DFT results

Compound; Space group; Case; Theory; Remark; Result; experiment
Li2AuAlN2; Pmn21; -; DFT (PBE); -; "theoretical density 6.103 g/cc; average nearest-neighbor distance 2.038 Å; unit-cell parameter a 2.927 Å; lattice parameter b 9.703 Å; length of lattice vector c 5.095 Å; ⟨d⟩ from the Au site to its 7 NNs 2.605 Å"; -
W₂F₅; P4/mmm; -; DFT (r2SCAN); -; average DOS within approximately ±0.4 eV of the Fermi level 0.758 states/eV per atom; -
VMnMg₂F₁₀; P2₁/c; -; PBE+U; -; "unit-cell parameter a 7.757 Å; lattice parameter b 6.116 Å; length of lattice vector c 8.558 Å; conventional-cell β 116.2 degrees"; -
WSiO4; F-43m; at 1.5 GPa; DFT (r2SCAN); -; calculated bandgap energy 0.00 eV; -
lithium selenoindate (LiInSe₂); I4/mcm; -; PET-OMAD-S (machine-learned potential); -; lowest q = 0 optical phonon frequency ν_opt (minus sign if imaginary) -134.2 1/cm; -
polar orthorhombic zirconium(IV) oxide; -; (001)-plane biaxial strain: -1%; DFT (PBEsol); doubtful; effective mass of electrons 1.20 m0; -
Zn₆Cd₂S₇Se; Cm; (010)-plane biaxial strain: +0.75%; PET-MAD-S 1.6 (machine-learned potential); -; mean atomic volume 21.5 A^3/atom; -
MoTi₃Si₈; C222; (001)-plane biaxial strain: +1%; DFT (PBEsol); -; "unit-cell parameter a 4.768 Å; lattice parameter b 8.240 Å; length of lattice vector c 8.460 Å; theoretical density 4.638 g/cc; average nearest-neighbor distance 2.509 Å; distance from silicon to the closest atom in its first coordination shell 2.494 Å"; -
Ni₂ZnO₄ spinel; -; -; AM05; -; net spin moment 0.28 μB per atom; -
rocksalt indium mononitride; Fm3̄m; -; MS2; -; mean atomic volume 12.5 A^3/atom; InN (P63mc): volume 15.39 Å³/atom (diffraction)
NaNi3F7; Imma; -; PBE+U; -; mean atomic volume 12.0 A^3/atom; -
In2GaP3; Cc; -; SevenNet-0 (machine-learned potential); -; lowest q = 0 optical phonon frequency ν_opt (minus sign if imaginary) 65.95 1/cm; -